ordered GaAs0.75P0.25 in Cm; PBEsol; mean atomic volume: 22.0 Å3/atom
Sn2PbSiO8 in Imm2; PBEsol; mean atomic volume: 11.5 Å3/atom
Li3Y6Al2In in Immm; HSE12s; mean atomic volume: 25.0 Å3/atom
BaN2 in I4/mmm; r²SCAN+D3(BJ); mean atomic volume: 18.2 Å3/atom [measured: BaN2 (C2/c): volume 18.39 Å³/atom (295 K, diffraction)]
CdAl2S4 in P-42m; PET-OMat-S (machine-learned potential); mean atomic volume: 23.0 Å3/atom [measured: CdAl2S4 (I-4): volume 22.82 Å³/atom (diffraction)]
CdSe in R3m, -2% uniaxial strain along [1-100]; r2SCAN; mean atomic volume: 28.7 Å3/atom [measured: unstrained CdSe (P63mc): volume 28.05 Å³/atom (diffraction)]
In3B2As5 in Imm2; LDA; mean atomic volume: 21.1 Å3/atom
TiZrSnC in P63mc; PBEsol; mean atomic volume: 16.1 Å3/atom
VTaCB in P-6m2; BLYP; mean atomic volume: 13.1 Å3/atom
NaTlIn2Cl4 in P2/m; PBEsol; mean atomic volume: 29.1 Å3/atom
MgZr2Ga in P4/mmm; LDA; mean atomic volume: 18.8 Å3/atom
Sc2S2Te in Immm, +1.5% biaxial strain in the (100) plane; PBEsol; mean atomic volume: 24.7 Å3/atom
Pb2HgSn3Se6 in C2/m; MACE-MPA-0 (machine-learned potential); mean atomic volume: 28.7 Å3/atom
AcGaF6 in R-3m, at 8 GPa; r2SCAN; mean atomic volume: 12.0 Å3/atom
RuB in P-6m2; LDA; mean atomic volume: 9.8 Å3/atom
cristobalite-type GeO2 in P41212, +2.25% uniaxial strain along [100]; r²SCAN-L; mean atomic volume: 14.6 Å3/atom [measured: unstrained GeO2 (P42/mnm): volume 9.20 Å³/atom (diffraction)]